Calculated properties

dimercury(I) monofluorophosphate (Ibam); r²SCAN+rVV10; calculated smallest direct band-gap energy Eg,dir 2.05 eV
Hf2O9Ta2 (P2/c); r2SCAN; calculated smallest direct band-gap energy Eg,dir 3.59 eV
BeMg3Se4 (I-42m); HSE06; calculated smallest direct band-gap energy Eg,dir 3.72 eV; density 3.47 g/cm^3; formation energy ΔEcp relative to the most competing phases 39 meV/atom
AuBiBr6 (P-1); HSE06; calculated smallest direct band-gap energy Eg,dir 2.21 eV
Cd3Te4Tl2 (P4_2/nnm); HSE06; calculated smallest direct band-gap energy Eg,dir 1.03 eV
InK2LiSb2 (Ibam); PBE; calculated smallest direct band-gap energy Eg,dir 0.45 eV
BrCl5Pt3 (P2_1); HSE06; calculated smallest direct band-gap energy Eg,dir 2.54 eV
Cl2Fe4O7Rb4 (P-3); PBE; calculated smallest direct band-gap energy Eg,dir 1.57 eV
AsBaKPd (Pnma); HSE06; calculated smallest direct band-gap energy Eg,dir 0.75 eV
BiHfRh (F-43m); HSE06; calculated smallest direct band-gap energy Eg,dir 0.75 eV
DyNaS2 (R-3m); HSE06 (remark: 4f levels left out); calculated smallest direct band-gap energy Eg,dir 3.97 eV
In2Li2SiTe6 (Cc); r²SCANh; calculated smallest direct band-gap energy Eg,dir 1.61 eV; calculated band gap including spin-orbit coupling 1.47 eV; density 4.76 g/cm^3; formation energy ΔEcp relative to the most competing phases 8 meV/atom
palladium difluoride (I4_1/amd); HSE06; calculated smallest direct band-gap energy Eg,dir 3.64 eV; density 5.16 g/cm^3 [measured: PdF2 (phase not stated): density = 5.76 g/cm³]
CuRbSe (P6_3/mmc); HSE06; calculated smallest direct band-gap energy Eg,dir 1.31 eV
CrLi2O3 (Fddd); HSE06; calculated smallest direct band-gap energy Eg,dir 2.57 eV
P6S3 (C2/c); r²SCAN+D4; calculated smallest direct band-gap energy Eg,dir 1.72 eV
N3SrW (P1); HSE06; calculated smallest direct band-gap energy Eg,dir 2.22 eV
BaSO4 (Pnma); HSE06; calculated smallest direct band-gap energy Eg,dir 8.13 eV; density 4.39 g/cm^3; formation energy ΔEcp relative to the most competing phases -153 meV/atom [measured: density = 4.48 g/cm³ (298 K)]
H5Na3Pd (P4/mbm); HSE06; calculated smallest direct band-gap energy Eg,dir 3.42 eV
chromium antimony triselenide (Pnma); PBE; calculated smallest direct band-gap energy Eg,dir 0.77 eV
Hg3Na2O4 (C2/m); HSE06; calculated smallest direct band-gap energy Eg,dir 3.14 eV
LiMn(SO4)F (P-1); r2SCAN; calculated smallest direct band-gap energy Eg,dir 3.99 eV
GdZnSbO (P4/nmm); r2SCAN; calculated smallest direct band-gap energy Eg,dir 0.63 eV
O6RhSbSr2 (P2_1/c); PBE; calculated smallest direct band-gap energy Eg,dir 0.46 eV
O4ThTi (I4_1/amd); HSE06; calculated smallest direct band-gap energy Eg,dir 5.80 eV; density 6.44 g/cm^3
perite BiClO2Pb; HSE06; calculated smallest direct band-gap energy Eg,dir 3.02 eV [measured: optical gap = 2.45 eV (at an unstated temperature, by diffuse reflectance, on a powder)]
AgI2O6 (P2_1/c); HSE06+D3; calculated smallest direct band-gap energy Eg,dir 2.34 eV; density 4.81 g/cm^3
AgK2S4V (Fddd); r²SCAN+rVV10; calculated smallest direct band-gap energy Eg,dir 1.35 eV
CaFeMo2O8 (P2/c); r²SCAN+U; calculated smallest direct band-gap energy Eg,dir 1.26 eV
Tl2MoO4 (R3); r²SCANh; calculated smallest direct band-gap energy Eg,dir 4.89 eV; density 5.28 g/cm^3; formation energy ΔEcp relative to the most competing phases 55 meV/atom
thallium magnesium trifluoride (R-3); r²SCANh; calculated smallest direct band-gap energy Eg,dir 5.44 eV; density 5.30 g/cm^3; formation energy ΔEcp relative to the most competing phases 27 meV/atom
vacancy-ordered double perovskite potassium hexachlorotitanate(IV); HSE06; calculated smallest direct band-gap energy Eg,dir 3.45 eV